{"compound": "intermetallic SmMo2Co10", "space_group": "Immm", "method": "PBE", "volume [Å³ per atom]": 13}
{"compound": "CdO", "space_group": "P42/mnm", "observed": "CdO (Fm-3m): volume 12.94 Å³/atom (diffraction)", "method": "LDA", "volume [Å³ per atom]": 16}
{"compound": "Hf2ZrTiO8", "space_group": "P-42m", "system": "-1.5% biaxial strain in the (001) plane", "method": "PET-OMat-S (machine-learned potential)", "volume [Å³ per atom]": 11}
{"compound": "HfZrC2 (hafnium zirconium carbide)", "space_group": "P4/mmm", "method": "PBEsol", "volume [Å³ per atom]": 12}
{"compound": "Ba3SrNi4F16 (barium strontium nickel fluoride)", "space_group": "Cm", "method": "PBE+U", "volume [Å³ per atom]": 15}
{"compound": "Sc2Ni17C3 (scandium nickel carbide)", "space_group": "R-3m", "method": "PBE", "volume [Å³ per atom]": 11}
{"compound": "hexagonal YAlO3", "system": "ε_[1-100] = -2.4%, uniaxial", "observed": "unstrained YAlO3 (P63/mmc): volume 12.34 Å³/atom (diffraction)", "method": "PBEsol", "volume [Å³ per atom]": 12}
{"compound": "Al2TaNbO8 (aluminum tantalum niobium oxide)", "space_group": "Cm", "system": "(010) in-plane biaxial strain of -1.2%", "method": "SevenNet-l3i5 (machine-learned potential)", "volume [Å³ per atom]": 12}
{"compound": "Pb8S6SeTe", "space_group": "R-3m", "system": "ε_[0001] = -0.5%, uniaxial", "method": "SCAN", "volume [Å³ per atom]": 27}
{"compound": "SbTe4", "space_group": "P4/mcc", "method": "PET-OMat-S (machine-learned potential)", "volume [Å³ per atom]": 34}
{"compound": "Pb2ZrHfO6 (lead zirconium hafnium oxide)", "space_group": "P4/mmm", "system": "at 9 gigapascals", "method": "PBE", "volume [Å³ per atom]": 14}
{"compound": "Nb2TiTaO8 (niobium titanium tantalum oxide)", "space_group": "Pmmm", "method": "PBEsol", "volume [Å³ per atom]": 11}
{"compound": "rock-salt LiCl", "space_group": "Fm-3m", "system": "at 1.5 GPa", "observed": "LiCl (Fm-3m) at ambient pressure: volume 17.00 Å³/atom (diffraction)", "method": "LDA", "volume [Å³ per atom]": 15}
{"compound": "InAl3N4 (indium aluminum nitride)", "space_group": "Pm", "method": "MACE-MPA-0 (machine-learned potential)", "volume [Å³ per atom]": 12}
{"compound": "TiTaC2 (titanium tantalum carbide)", "space_group": "R-3m", "method": "PBEsol", "volume [Å³ per atom]": 10}
{"compound": "Ag", "observed": "volume 16.87 Å³/atom (diffraction)", "method": "r²SCAN", "volume [Å³ per atom]": 17}
{"compound": "Fe", "space_group": "Fm-3m", "observed": "volume 11.58 Å³/atom (diffraction)", "method": "optB86b-vdW", "remark": "doubtful", "volume [Å³ per atom]": 10}
{"compound": "Ge2Y2Te5", "space_group": "P-3m1", "method": "LDA", "volume [Å³ per atom]": 29}
{"compound": "intermetallic MnMoGa2", "space_group": "P21/m", "method": "MACE-MPA-0 (machine-learned potential)", "volume [Å³ per atom]": 15}
{"compound": "TaNbN2 (tantalum niobium nitride)", "space_group": "P3m1", "method": "MACE-MPA-0 (machine-learned potential)", "volume [Å³ per atom]": 13}
{"compound": "Sn2GeSi", "space_group": "C222", "method": "PBEsol", "volume [Å³ per atom]": 22}
{"compound": "intermetallic RuSn2", "space_group": "P42/mnm", "observed": "RuSn2 (I4/mcm): volume 19.37 Å³/atom (diffraction)", "method": "SevenNet-l3i5 (machine-learned potential)", "volume [Å³ per atom]": 24}
{"compound": "HfSnS3Se", "space_group": "P3m1", "system": "ε_[1-100] = -1.2%, uniaxial", "method": "rev-vdW-DF2", "volume [Å³ per atom]": 23}
{"compound": "CdGa2SnO6 (cadmium gallium tin oxide)", "space_group": "P-6m2", "method": "MACE-MPA-0 (machine-learned potential)", "volume [Å³ per atom]": 13}